When a (101)-oriented surface of Sc-Hf-In compound Sc2HfIn3 [P4/mmm, No. 123] (12.2 Å thick layer) is calculated with GGA-PBEsol, the surface energy is 1.4 J/m2.
When a (110)-oriented surface of Rh2NiGe (rhodium nickel germanide) [Fm-3m, No. 225] (4.2 Å thick layer) is calculated with GGA-PBEsol, the surface energy is 1.9 J/m2.
We ran PET-OMAD-S (machine-learned potential) on V substituting for Hf in HfIrCuAl [F-43m] (1 in 8) and found that its substitutional energy is 0.8 eV.
We ran HSE on InSnI3 (indium tin iodide) [R-3, No. 148] and found that its cell volume per atom is 47 Å³/atom.
We ran r²SCAN on the Ta-W compound Ta4W5 [I4/mmm, No. 139] and found that its density of states N(E) averaged over approximately EF ± 0.2 eV is 0.596 states/eV per atom.
We ran SevenNet-0 (machine-learned potential) on SnSiO4 [P63, No. 173] and found that its Γ-point frequency of the computational cell's topmost phonon branch is 1107 1/cm.
When Lu4S3O4 [Amm2, No. 38] is calculated with WC (remark: doubtful: it includes the strain energy of another functional's geometry), the formation energy is -3.1 eV per atom.
When a thin (10-10)-oriented layer of La-Rh-Ga compound LaRhGa (~12 Å thick, indexed on the ordered crystal's axes, outermost La replaced by Zr) is calculated with rev-vdW-DF2, the work function Φ is 4.0 eV.
When GaAlInNAs2 [P1, No. 1] is calculated with mBEEF (remark: doubtful: it includes the strain energy of another functional's geometry), the enthalpy of mixing ΔH_mix from the Cm end members InAl2NAs2 and InGa2NAs2 is 11.93 meV per atom.
We ran SCAN on RbCsI2Cl12 [R-3m, No. 166] and found that its harmonic average of the effective mass of holes over crystal directions is 1.214 m₀ and its enthalpy of mixing ΔH_mix from the R-3m end members CsICl6 and RbICl6 is -0.544 meV per atom.
We ran MACE-MPA-0 (machine-learned potential) on the Nb-Ni compound NbNi2 [I4/mmm, No. 139] and found that its formation energy is -0.3 eV per atom.
We ran r2SCAN+SOC on a (010)-oriented surface of PdGaF6 (palladium gallium fluoride) [P-1, No. 2] (11.2 Å thick layer) (remark: doubtful: it includes the strain energy of another functional's geometry) and found that its surface energy is 0.4 J/m2.
When N substituting for H in CeIrAlH2 [P63/mmc] (1 in 12) is calculated with r²SCAN (remark: doubtful: it includes the strain energy of another functional's geometry), the substitutional energy is -0.7 eV.
When Sc3Te2Se2 [P-1] is calculated with r2SCAN+D3(BJ), the density of states N(E) averaged over approximately EF ± 0.4 eV is 0.363 states/eV per atom.
When a (10-10)-oriented surface of Lu-Cu-In compound LuCuIn [P-62m, No. 189] (6.3 Å thick layer) is calculated with MACE-MPA-0 (machine-learned potential), the surface energy is 1.1 J/m2.
When Sb substituting for Te (SbTe) (site 2 of 4) in a sheet of TaMoTe4 (tantalum molybdenum telluride) (1 of 24 replaced) is calculated with r²SCAN, the density of states N(E) averaged over approximately EF ± 0.4 eV is 0.373 states/eV per atom.
When a neutral Co antisite on the Sn site (CoSn) in SnCo3Ge2 (tin cobalt germanide) [P6/mmm, No. 191] (simulation box of 36 atoms) is calculated with GGA-PBEsol, the density of states N(E) averaged over approximately EF ± 0.4 eV is 0.683 states/eV per atom, the spin polarization near the Fermi level is -7.95 %, the net μ_spin per cell is 4.054 μ_B and the maximum local spin moment is 2.191 μ_B.
When a two-dimensional crystal of vanadium diselenide [R3m, No. 160] (N = 3 layers) is calculated with LDA, the work function Φ is 5.8 eV. Measurements on VSe2 (P-3m1) find a work function of 5 eV (film, 1 layer, 300 K, synchrotron photoemission).
When a (100) film of PdF4 (about 12 Å thick) is calculated with HISS, the conduction band minimum below the vacuum level is 8.8 eV.
When a neutral Sn vacancy in SrPd2SnAs [P4/nmm] (30-atom cell, from the pure elements) is calculated with r2SCAN+rVV10, the E_form is 2.2 eV.
When TaZnAl2 [P4/mmm] is calculated with HSE, the density of states N(E) averaged over approximately EF ± 0.4 eV is 0.321 states/eV per atom.
When Ru substituting for In (RuIn) in InGaS3 (indium gallium sulfide) [P61, No. 169] (1 of 6 replaced) is calculated with HSE (remark: doubtful: it includes the strain energy of another functional's geometry), the substitutional energy is 1.8 eV.
We ran optB88-vdW on the Hf-Ti-Ni compound HfTiNi8 [P4/m, No. 83] and found that its cell volume per atom is 12 Å³/atom.
We ran LDA on a (11-20)-oriented surface of ZnHg4Se2Te3 [R3m, No. 160] (4.4 Å thick layer) and found that its ionisation energy is 5.4 eV.